Calculated properties

Compound; Symmetry; System; Theory; Remark; Result; experiment
hexagonal SnTa3S6; P63/mcm; (11-20) plane strained biaxially by +2%; DFT-PBE; -; theoretical band gap 0.00 eV; -
tetragonal InSc2N3; I4/mmm; (001) plane strained biaxially by -0.5%; PET-MAD-S 1.6 (machine-learned potential); without LO-TO splitting; highest zone-center phonon frequency 577 cm-1; -
SrTaNb2O6; Amm2; -; MACE-MPA-0 (machine-learned potential); -; volume 13.2 Å³/atom; -
rhombohedral NiO; R-3m; -; DFT-PBE; -; volume 9.3 Å³/atom; NiO (Fm-3m): volume 9.12 Å³/atom (diffraction)